{"compound": "sodium manganese oxide (NaMnO2)", "space_group": "P2/c", "method": "WC", "net magnetization [μ_B/atom]": 0.00}
{"compound": "V9O17", "space_group": "P-1", "method": "sX-LDA", "net magnetization [μ_B/atom]": 0.42}
{"compound": "Ce2AgAuSn2 intermetallic", "space_group": "P3m1", "method": "WC", "net magnetization [μ_B/atom]": 0.33}
{"compound": "V2OH2F2", "space_group": "C2/c", "method": "TASK", "net magnetization [μ_B/atom]": 0.57}
{"compound": "rubidium copper nickel chloride (Rb2CuNiCl6)", "space_group": "P-3m1", "method": "DFT-PBEsol", "net magnetization [μ_B/atom]": 0.10}
{"compound": "Y3Ni2MnAl3 intermetallic", "space_group": "P-62m", "method": "WC", "net magnetization [μ_B/atom]": 0.30}
{"compound": "UAuSb2", "space_group": "P4/nmm", "measured": "saturation moment per atom 0.2 μB (1.9 K, spontaneous magnetization)", "method": "DFT (r2SCAN)", "net magnetization [μ_B/atom]": 0.00}
{"compound": "ZrCo4Cu intermetallic", "space_group": "F-43m", "system": "all spins aligned parallel", "method": "BLYP", "net magnetization [μ_B/atom]": 0.77}
{"compound": "SrIrFe intermetallic", "space_group": "Imma", "method": "DFT (r2SCAN)", "net magnetization [μ_B/atom]": 0.94}
{"compound": "CuCo2CrO4", "space_group": "C2/m", "system": "+1.6% biaxial strain in the (001) plane", "method": "DFT (r2SCAN)", "remark": "doubtful: the run may have ended in a false, metastable or unconverged electronic or spin state", "net magnetization [μ_B/atom]": 0.53}
{"compound": "Co3Cu2Pd2Ni intermetallic", "space_group": "P-4m2", "method": "DFT (r2SCAN)", "net magnetization [μ_B/atom]": 0.89}
{"compound": "manganese mercury sulfide (Mn3HgS4)", "space_group": "Pmm2", "method": "DFT (LDA)", "remark": "not the ground state", "net magnetization [μ_B/atom]": 1.86}
{"compound": "Mn3Pt12Cu", "space_group": "P4/mmm", "method": "LDA (VWN)", "net magnetization [μ_B/atom]": 0.78}
{"compound": "Fe2P2O7", "space_group": "C2/m", "system": "+0.5% [010] uniaxial strain", "method": "DFT-PBEsol", "net magnetization [μ_B/atom]": 0.73}
{"compound": "inverse spinel Fe3O4", "system": "[110], [001] shear strain component = +4.5%", "measured": "unstrained Fe3O4 (magnetite, Fd-3m): saturation moment per atom 0.57 μB (approximate value)", "method": "DFT-PBEsol", "net magnetization [μ_B/atom]": 0.57}
{"compound": "manganese titanium chloride (MnTiCl6)", "space_group": "R-3", "method": "DD-RSH-CAM", "net magnetization [μ_B/atom]": 0.62}
{"compound": "sodium chromium chloride (Na3CrCl6)", "space_group": "P-31c", "method": "DFT-PBEsol", "net magnetization [μ_B/atom]": 0.30}
{"compound": "Fe2WCSn", "space_group": "P4/mmm", "system": "lattice fixed to that of Fe2CrCSn", "method": "rMGGAC", "net magnetization [μ_B/atom]": 0.80}
{"compound": "CoTaNbSb3", "space_group": "I212121", "method": "DFT-PBEsol", "net magnetization [μ_B/atom]": 0.12}
{"compound": "FePt3Ni12 intermetallic", "space_group": "P4/mmm", "system": "at 8 GPa", "method": "DFT (r2SCAN)", "net magnetization [μ_B/atom]": 0.81}
{"compound": "CoCu7 intermetallic", "space_group": "P-6m2", "system": "lattice fixed to that of Cu7Ag", "method": "BLYP", "net magnetization [μ_B/atom]": 0.16}
{"compound": "FeIr4Cd3 intermetallic", "space_group": "P4/mmm", "method": "r2SCAN+rVV10", "net magnetization [μ_B/atom]": 0.56}
{"compound": "thallium iron selenide (Tl2FeSe2)", "space_group": "Ibam", "method": "DFT (LDA)", "remark": "not the ground state", "net magnetization [μ_B/atom]": 0.73}
{"compound": "sodium chromium fluoride (NaCrF6)", "space_group": "Fm-3m", "system": "lattice fixed to that of NaMoF6", "method": "BLYP", "net magnetization [μ_B/atom]": 0.12}
{"compound": "Cr2NiCu intermetallic", "space_group": "P4/mmm", "method": "PBEsol+SOC", "net magnetization [μ_B/atom]": 0.00}
{"compound": "TaMnPd6 intermetallic", "space_group": "P4/mmm", "system": "at 15 GPa", "method": "r2SCAN-L", "net magnetization [μ_B/atom]": 0.56}
{"compound": "sodium osmium bromide (NaOsBr6)", "space_group": "R-3m", "system": "at 1 GPa", "method": "DFT (LDA)", "net magnetization [μ_B/atom]": 0.22}
{"compound": "TiBrI2", "space_group": "Ama2", "system": "+1% [010] uniaxial strain", "method": "HSE06+D3(BJ)", "net magnetization [μ_B/atom]": 0.25}
{"compound": "HfVS2Se2", "space_group": "P-3m1", "method": "DFT (LDA)", "net magnetization [μ_B/atom]": 0.12}
{"compound": "TiVO4", "space_group": "I-4m2", "system": "+1.5% biaxial strain in the (001) plane, other dimensions held", "method": "DFT-PBEsol", "net magnetization [μ_B/atom]": 0.16}
{"compound": "TiNiSi-type CoMnSi", "system": "(001) biaxial strain, ε = +3%", "method": "DFT (r2SCAN)", "net magnetization [μ_B/atom]": 1.33}
{"compound": "MoMn2Al5 intermetallic", "space_group": "I4/mmm", "method": "v2-sregTM", "net magnetization [μ_B/atom]": 0.53}